Within r2SCAN meta-GGA, Al2AsGa6P7 [No. 156] is found to have a volume per atom of 21 A^3/atom.
Within DFT (PBEsol), an ultrathin sheet of Sb2SeTe2 (remark: doubtful) is found to have an E_vac − E_CBM of 4.7 eV.
PbSn4S5 [I4/mmm] was studied in DFT (PBEsol), where its length of lattice vector a equals 4.084 Å, its c equals 28.89 Å, its crystallographic density Dx equals 5.805 g/cc and its avg. NN distance rNN equals 2.843 Å. Experiment gives PbSn4S5 (montesite) a density of 5.66 g/cm³ (natural, massive; species status uncertain).
Ba3CdO9Ta2 [No. 164] (biaxially strained by +1.5% in the (0001) plane, cell otherwise fixed) was studied in SevenNet-0 (machine-learned potential), where its E_strained − E_unstrained equals 6.146 meV atom⁻¹ and its direction-averaged in-plane stress σip (positive for tension) equals 4.195 GPa.
Within PET-OMat-S (machine-learned potential), GeNi2Pt2Si3 [No. 6] ((010) biaxial strain, ε = +1%) is found to have a volume per atom of 14 A^3/atom.
Within DFT (PBE), Ir2NbO8Ru [No. 35] is found to have an electronic density of states near the Fermi level (within about 0.4 eV) of 0.431 states/eV per atom.
Within PW91, BaPI [Cc] is found to have a formation energy from the elements of -0.9 eV per atom.
GeP4Si2 [No. 11] was studied in PET-MAD-S 1.6 (machine-learned potential) (remark: without LO-TO splitting), where its ω_max(Γ) equals 531 1/cm.
Ag2Ga [No. 189] (pressurized to 1.5 GPa) was studied in DFT-LDA (remark: doubtful), where its total density of states (TDOS) at EF equals 0.333 states/eV per atom.
Within HSEsol, an ultrathin sheet of GaIn2S9Sb3 is found to have a calculated minimum direct band gap of 1.867 eV.
CrCuHfSe4 [No. 10] (under uniaxial strain of +1% in the [001] direction) was studied in DFT (PBEsol), where its volume per atom equals 20 A^3/atom.
Ge3Si4Sn3 [No. 44] was studied in PBEsol+SOC, where its formation energy from the elements equals 0.1 eV per atom.
CdHgS2 [No. 156] ((10-10) biaxial strain, ε = -3.6%) was studied in PET-OMAD-S (machine-learned potential), where its volume per atom equals 24 A^3/atom.
Within PBE+D3(BJ), 2H-WSe2 [P63/mmc] (+1.2% biaxial strain in the (0001) plane) is found to have an E_strained − E_unstrained of 3.946 meV atom⁻¹ and a direction-averaged in-plane stress σip (positive for tension) of 2.672 GPa.
Within DFT (PBEsol), BIn5N6 [No. 157] is found to have a formation energy from the elements of -0.1 eV per atom.
AsNi2Sb [No. 8] was studied in revPBE (remark: doubtful: it includes the strain energy of another functional's geometry), where its formation energy from the elements equals -0.1 eV per atom.
Hg4SSeTe2 [No. 6] was studied in B3PW91 (remark: doubtful: the k-mesh, or the interpolation on it, may be too coarse), where its calculated energy band gap equals 0.5 eV.
Co4F3S5 [No. 44] was studied in DFT (PBE), where its magnetic moment equals 0.5 Bohr magnetons per atom.
CeMo2CSi2 [P4/mmm] (+1.5% biaxial strain in the (110) plane, other dimensions held) was studied in MACE-MPA-0 (machine-learned potential), where its E_strained − E_unstrained equals 8.345 meV atom⁻¹ and its direction-averaged in-plane stress σip (positive for tension) equals 5.323 GPa.
GeS4Si [No. 82] (under uniaxial strain of +3% in the [001] direction, other dimensions fixed) was studied in GW (G0W0@PBE), where its calculated energy band gap equals 3.8 eV.
Within Tersoff (force field), SiGe [Pmma] (-0.5% biaxial strain in the (001) plane) is found to have a min. optical phonon freq. at Γ (imag. as negative) of 181.2 1/cm.
Within DFT (PBEsol), HfO9PbSi3 [No. 188] is found to have an average electron effective mass of 1.59 m₀.
Within DFT (PBEsol), O3Y2 [No. 191] (lattice fixed to that of La2O3) is found to have a calculated energy band gap of 1.7 eV. Experiment gives unstrained O3Y2 (cubic, Ia-3) a band gap of 5.6 eV.
Hf2O10Zr3 [No. 166] (under uniaxial strain of -3% in the [0001] direction) was studied in DFT (PBE), where its length of lattice vector a equals 3.649 Å, its c equals 42.84 Å, its crystallographic density Dx equals 7.974 g/cc, its avg. NN distance rNN equals 2.161 Å, its smallest first-neighbour distance of hafnium equals 2.143 Å and its longest center-to-vertex distance in the Hf coordination polyhedron equals 2.213 Å.
Ni was studied in DFT (PBEsol), where its volume per atom equals 10 A^3/atom. When Ni (Fm-3m) is measured, the volume is 10.94 Å³/atom (293 K, diffraction).
Cd3Se2Te2Zn [No. 8] (under uniaxial strain of -2% in the [001] direction) was studied in r2SCAN meta-GGA, where its longest center-to-vertex distance in the Cd coordination polyhedron equals 2.825 Å and its average transverse strain equals 0.697 %.
Cd2Cl3Hg2I5 [No. 25] was studied in rSCAN, where its hole conductivity effective mass (directional harmonic mean) equals 0.856 m₀.
Ge2In2STe4 [No. 8] (pressurized to 8 GPa) was studied in r2SCAN meta-GGA, where its electronic density of states near the Fermi level (within about 0.2 eV) equals 0.266 states/eV per atom.
Within PET-OMat-S (machine-learned potential), BrCrMgP [No. 25] is found to have a volume per atom of 26 A^3/atom.
Within PW91, auricupride (AuCu3) is found to have a Poisson's ratio (Voigt–Reuss–Hill average) of 0.366, a longitudinal wave velocity of the polycrystalline aggregate of 4.263 km s⁻¹, an aggregate shear-wave velocity VS of 1.962 km s⁻¹ and a θD^el of 276.3 K. In the lab, AuCu3 (Pm-3m) shows a Debye temperature of 284 K.
AlGaO3 [No. 146] was studied in DFT (PBEsol), where its crystallographic density Dx equals 5.258 g/cc, its avg. NN distance rNN equals 1.887 Å, its length of lattice vector a equals 4.890 Å and its c equals 26.48 Å.
C7GeSi8 [No. 6] ((100) biaxial strain, ε = +1%) was studied in PBE+D3, where its calculated energy band gap equals 0.0 eV.